Calculated properties

Calculations on lanthanum yttrium sulfide in P3m1 (+1% uniaxial strain along [11-20]) with DFT-PBE yield a volume of 25.2 Å³ per atom.

Calculations on PtCdIn8 in C222 with SevenNet-l3i5 (machine-learned potential) yield a volume of 26.0 Å³ per atom.

With DFT-PBE, we obtain for erbium monoarsenide in Fm-3m a volume of 24.8 Å³ per atom. In the lab, ErAs (Fm-3m) shows a volume of 23.54 Å³/atom (diffraction).

Calculations on GeHfCSn in R3m with DFT-PBEsol yield a volume of 19.6 Å³ per atom.